First-principles data

[PBEsol] ZrRuSi (space group F-43m): theoretical density = 6.779 g/cm3, mean nearest-neighbour distance = 2.598 Å, unit cell dimension a = 6.000 Å, average nearest-neighbor distance at the 4-coordinate Zr site = 2.598 Å
[PBEsol] wurtzite GaN (space group P6_3mc): theoretical density = 6.120 g/cm3, mean nearest-neighbour distance = 1.945 Å, unit cell dimension a = 3.182 Å, c = 5.184 Å, average nearest-neighbor distance at the 4-coordinate Ga site = 1.947 Å [measured: density = 6.1 g/cm³ (hexagonal, 293 K), a = 3.189, c = 5.182 Å (hexagonal, 300 K)]
[PBEsol] NaInO2 (space group R-3m): theoretical density = 5.659 g/cm3, mean nearest-neighbour distance = 2.267 Å, unit cell dimension a = 3.245 Å, c = 16.39 Å, average nearest-neighbor distance at the 6-coordinate O site = 2.324 Å [measured: a = 3.235, c = 16.35 Å (CsCl2I type)]
[PBEsol] LiAg3Br4 (space group Pm-3m): theoretical density = 6.004 g/cm3, mean nearest-neighbour distance = 2.822 Å, unit cell dimension a = 5.644 Å, average distance between Ag and its 6 nearest neighbours = 2.822 Å, average distance between Li and its 6 nearest neighbours = 2.822 Å
[PBEsol] RuAl (space group P6_3/mmc): theoretical density = 7.730 g/cm3, mean nearest-neighbour distance = 2.566 Å, unit cell dimension a = 2.835 Å, c = 7.902 Å, average nearest-neighbor distance at the 12-coordinate Ru site = 2.700 Å [measured: RuAl (B2, Pm-3m): density = 7.95 g/cm³]
[PBEsol] tetragonal LaVO4 (space group I41/amd): theoretical density = 4.705 g/cm3, mean nearest-neighbour distance = 1.837 Å, unit cell dimension a = 7.429 Å, c = 6.493 Å, average nearest-neighbor distance at the 8-coordinate La site = 2.489 Å [measured: a = 7.458, c = 6.542 Å (X-ray diffraction)]
[PBEsol] Mg3Al5 (space group Amm2): theoretical density = 2.371 g/cm3, mean nearest-neighbour distance = 2.887 Å, unit cell dimension a = 4.807 Å, b = 5.924 Å, c = 10.22 Å, average distance between Mg and its 12 nearest neighbours = 2.961 Å
[r²SCAN] ordered Zr0.25Hf0.75C (space group Pmmm): theoretical density = 11.12 g/cm3, mean nearest-neighbour distance = 2.320 Å, unit cell dimension a = 3.290 Å, b = 4.654 Å, c = 6.581 Å, average nearest-neighbor distance at the 6-coordinate Hf site = 2.324 Å
[PBEsol] rock-salt ScS (space group Fm-3m), uniaxial [110] strain of +2.25%: theoretical density = 3.722 g/cm3, mean nearest-neighbour distance = 2.571 Å, minimum first-shell distance around S = 2.571 Å, d_max from S to its first coordination shell = 2.586 Å, average lateral strain = -0.692 % [measured: unstrained ScS (Fm-3m): density = 3.59 g/cm³ (pycnometry)]
[PBEsol] BN (space group P-6m2): theoretical density = 3.554 g/cm3, mean nearest-neighbour distance = 1.801 Å, unit cell dimension a = 2.455 Å, c = 2.221 Å, minimum B–neighbor distance d_min = 1.801 Å [measured: BN (cubic, F-43m): density = 3.49 g/cm³ (polycrystal, compact pressed at 2440 C, no residual graphitic BN, water immersion)]
[PBEsol] TiOS (space group P2_13): theoretical density = 4.106 g/cm3, mean nearest-neighbour distance = 2.110 Å, unit cell dimension a = 5.374 Å, average nearest-neighbor distance at the 3-coordinate Ti site = 1.958 Å
[PBEsol] B1 LaTe: theoretical density = 6.784 g/cm3, mean nearest-neighbour distance = 3.195 Å, unit cell dimension a = 6.390 Å, average nearest-neighbor distance at the 6-coordinate La site = 3.195 Å [measured: density = 6.68 g/cm³ (cubic, theoretical density), a = 6.436 Å (diffraction)]
[PBEsol] Pb2MoWO8 (space group I-4): theoretical density = 7.710 g/cm3, mean nearest-neighbour distance = 1.923 Å, unit cell dimension a = 5.447 Å, c = 11.94 Å, average distance between W and its 4 nearest neighbours = 1.800 Å, average distance between Mo and its 4 nearest neighbours = 1.781 Å [measured: PbMo0.5W0.5O4 (alloy, tungstenian wulfenite (chillagite), I41/a): density = 7.5 g/cm³ (single crystal, natural mineral, specific gravity, W:Mo about 1:1)]
[r²SCAN] LaI2 (space group Fm-3m): theoretical density = 5.391 g/cm3, mean nearest-neighbour distance = 3.399 Å, unit cell dimension a = 7.851 Å, average nearest-neighbor distance at the 4-coordinate I site = 3.399 Å
[PBEsol] rock-salt NbC (space group Fm-3m): theoretical density = 7.922 g/cm3, mean nearest-neighbour distance = 2.224 Å, unit cell dimension a = 4.447 Å, average nearest-neighbor distance at the 6-coordinate Nb site = 2.224 Å [measured: density = 7780 kg/m³ (298 K), a = 4.469 Å]
[PBEsol] VZr2N3 (space group P-3m1) (remark: doubtful): theoretical density = 7.146 g/cm3, mean nearest-neighbour distance = 2.180 Å, unit cell dimension a = 3.135 Å, c = 7.518 Å, average nearest-neighbor distance at the 6-coordinate V site = 2.122 Å